First-principles data

| Crystal | Space group | Method | Remark | Result | experiment |
|---|---|---|---|---|---|
| BaDy2CuO5 | Pnma | PBE0 | 4f levels left out | computed minimum direct energy gap 4.55 eV | - |
| CCsNS | Pnma | GGA-PBEsol | - | incompressibility 13 GPa | bulk modulus = 13.2 GPa (adiabatic) |
| Cu3SbSe3 | Pnma | r2SCAN0 | - | unit-cell edge length a 8.026 Å; b-axis length 10.608 Å; unit-cell edge length c 6.894 Å | a = 7.987, b = 10.614, c = 6.837 Å (diffraction, on the paper's own axes) |
| wolframite-type FeO4W | - | r2SCAN+rVV10 | - | local spin moment on Fe 3.37 Bohr magnetons | ordered moment = 4.75 μB (for Fe, at 30 K, by neutron diffraction, on a powder) |
| hessite (Ag2Te) | - | BLYP | it relaxed far from the starting structure | electronic dielectric constant 3.20 | electronic permittivity = 16 (α, monoclinic) |
| spinel Cr2S4Zn | - | optB86b-vdW | - | ΔEf -0.82 eV per atom | - |
| perovskite YTiO3 | Pnma | B3LYP, Reuss's bound, as under hydrostatic pressure | - | incompressibility 166 GPa | bulk modulus = 163 GPa (GdFeO3-type perovskite, isothermal, from high-pressure compression) |
| orthorhombic GaLiS2 | - | PBE0 | - | volume per atom 20.1 Å³/atom | volume = 19.90 Å³/atom (diffraction) |
| B1 CdO | - | PET-OMATPES (a learned potential that was trained on r2SCAN), at its own relaxed structure and not DFT's | - | volume per atom 13.2 Å³/atom | volume = 12.94 Å³/atom (diffraction) |
| B32 InLi | - | PBE0 | - | ΔEf -0.35 eV per atom | - |
| PtSe2 | P-3m1 | rVV10 | - | volume per atom 21.9 Å³/atom | volume = 20.18 Å³/atom (diffraction) |
| marcasite-type As2Ru | - | GGA-PBE | - | volume per atom 17.2 Å³/atom | volume = 16.61 Å³/atom (diffraction) |